Compound  Space group  Method  Remark  Result  observed
O24SrTh4V6  C2  r2SCAN+U  -  theoretical density 6.02 g/cm3; energy above the convex hull of competing phases 5 meV atom⁻¹  -
CaGe2Tc2  C2/m  r2SCAN meta-GGA  -  theoretical density 6.93 g/cm3; cohesive energy (E_coh) 4.82 eV per atom; density of states at the Fermi level 0.574 per eV per atom  -
BBiMgO6Si  P2_1/c  HSE06 hybrid DFT  -  V/N 10.5 Å^3/atom  -
pyrochlore Nd2O7Zr2  -  r2SCAN meta-GGA  -  G 94 GPa; tensile modulus 240 GPa  shear modulus = 86 GPa (powder), Young's modulus = 219 GPa (powder)
ZnTe  P6422  r2SCAN+rVV10  -  magnetic moment per atom 0.00 μ_B/atom  -
Cu2Gd2O10Sm2Ti  P2_1/c  r2SCAN+U  without LO-TO splitting  ω_max(Γ) 729 cm-1  -
C4Cr4Ru  R3m  r2SCAN meta-GGA  -  compression modulus 275 GPa  -
TaNbMoSi6  C222  r2SCAN meta-GGA  -  V/N 14.1 Å^3/atom  -
Ge3LiN4  Imm2  HSE06 hybrid DFT  -  calculated bandgap energy 3.94 eV  -
Be11CrO12  P4_2/mmc  r2SCAN+U  -  compression modulus 218 GPa  -
Cu2O12Ta2Ti2Zn  P222  r2SCAN+U  -  V/N 10.9 Å^3/atom  -
Al6Mg5O14  P-1  r2SCAN meta-GGA  -  magnetic moment per atom 0.00 μ_B/atom  -